DFT results

PBEsol run on MgZnO2 (R-3m), (10-10) surface, 5.2 Å film finished: calculated smallest direct gap = 0.681 eV; vs experimental value: MgZnO2 (alloy, P63mc): band gap 4.5 eV (film)
SCAN run on Ca1 Cr1 O6 Re1 Sr1 (F-43m) (remark: doubtful) finished: density of states within about 0.4 eV of the Fermi level = 0.219 states/eV per atom, spin polarisation near the Fermi level = -99.96 %, largest spin moment on one atom = 2.571 μB
PBEsol run on Ga3 N1 P2 (Cmc21) finished: volume = 16.7 Å³ per atom
PET-OMat-S (machine-learned potential) run on Ga1 Ni2 Sb1 (Pmn21), (100) facet, 5.5 Å film finished: surface energy = 1.11 J/m²
SevenNet-0 (machine-learned potential) run on Na2CuW2O8 (P-1) finished: elastic Debye temperature = 295.0 K
PBE run on ordered Cs0.5Li0.5Br0.5Cl0.5 (P4/nmm) finished: density = 3.281 g/cm³, mean distance to the nearest neighbour = 2.725 Å, lattice constant a = 5.150 Å, lattice constant c = 9.738 Å, mean distance from Br to its nearest neighbour = 2.727 Å, mean distance from Cl to its nearest neighbour = 2.338 Å
LDA run on Cd1 Mg1 Sc1 Sr1 (P4mm), (110) facet, 10.4 Å film finished: surface energy = 0.80 J/m²
MACE-MPA-0 (machine-learned potential) run on Cd4 Mg1 Se6 Zn1 (Pm) finished: volume = 28.5 Å³ per atom
PBEsol run on Pt2 Sn3 (P63/mmc), neutral v_Pt, 30-atom cell (remark: doubtful) finished: density of states within about 0.4 eV of the Fermi level = 0.315 states/eV per atom
r2SCAN+D4+SOC run on Ba2 Si6 Sr1 (C2/m), (010) facet, 6.0 Å film finished: density of states within about 0.2 eV of the Fermi level = 0.484 states/eV per atom
PBE run on Ti6Ir7Al16 (Fm-3m), Nb substituting for Ti, 1 in 6 finished: density of states within about 0.4 eV of the Fermi level = 0.392 states/eV per atom
PBE run on Si3C2Ge (Imm2), (100) surface, 9.4 Å film finished: calculated smallest direct gap = 0.596 eV
PBE+D3(BJ) run on S1 Se1 Ti1 (P3m1), isolated sheet, 1 layer finished: formation energy = -1.17 eV per atom
SevenNet-l3i5 (machine-learned potential) run on ordered In0.5AlGa0.5O3 (R3) finished: bulk modulus = 193 GPa
PBE+D4 run on H-LaBO3 (P21/m) (remark: doubtful: it includes the strain energy of another functional's geometry) finished: formation energy = -3.19 eV per atom
PBE run on Nb1 W2 (Fmmm), (100) facet, 6.4 Å film finished: work function = 4.10 eV
PBE run on Mo4 Nb3 (C2/m), (110) facet, 4.4 Å film finished: density of states within about 0.2 eV of the Fermi level = 1.213 states/eV per atom
PBE run on GeS (R3m), C substituting for Ge, under -3% of biaxial strain in the (0001) plane, 1 in 16 (remark: doubtful) finished: substitution energy = 3.48 eV
PBE run on Au1 Cu1 Sn8 (C222), (010) facet, 12.2 Å film finished: mean distance to the nearest neighbour = 2.786 Å, distance between the film's outermost nuclei = 8.683 Å, shortest distance between two atoms = 2.728 Å
LDA run on MoSiC2 (R3m), neutral Mo interstitial, 28-atom cell, from the pure elements (remark: doubtful: it includes the strain energy of another functional's geometry) finished: formation energy = 2.16 eV
PBEsol run on K2SeS2 (Cc), P substituting for Se, 1 in 6 finished: net spin moment of the cell = 1 μB, largest spin moment on one atom = 0.190 μB
WC run on O3 Sn1 Zn1 (C2/m) (remark: doubtful) finished: hole mass (harmonic mean over directions) = 2.528 m_e
r²SCAN run on C4 Hf1 Mo1 Si2 (P3m1) finished: lattice constant a = 3.224 Å, lattice constant c = 10.96 Å
r²SCAN run on Ga2S3 (R-3), (11-20) surface, 12.4 Å film (remark: doubtful: the cells may differ in a second way, such as a distortion that only some of them made, so their differences needn't come from the stated change) finished: electron affinity = 4.56 eV
PET-OMAD-S (machine-learned potential) run on ordered Ta0.5Nb0.5C (C2/m), (100) facet, 6.3 Å film finished: surface energy = 3.36 J/m²
PW91 run on Nb1 V1 (Cmmm), (010) facet, 18.6 Å film finished: work function = 4.52 eV
PBEsol run on L12 MnNi3 (Pm-3m), Fe_Mn, 1 in 8 finished: density of states within about 0.4 eV of the Fermi level = 0.994 states/eV per atom, spin polarisation near the Fermi level = -3.01 %, net spin moment of the cell = 39.65 μB, largest spin moment on one atom = 3.266 μB
PET-OMat-S (machine-learned potential) run on D023 ZrAl3 (I4/mmm), neutral Zr vacancy, 32-atom cell, Zr-rich finished: formation energy = 2.51 eV
MACE-MPA-0 (machine-learned potential) run on Ta3CrSe8, sheet finished: formation energy = -0.72 eV per atom
r²SCAN run on Ag1 Zn2 (P63/mmc) (remark: doubtful) finished: density of states within about 0.4 eV of the Fermi level = 0.197 states/eV per atom
PBE run on CoPd (Fd-3m) finished: volume = 13.4 Å³ per atom
WC run on Mg2Cu3Ag (R-3m) finished: density of states within about 0.4 eV of the Fermi level = 0.393 states/eV per atom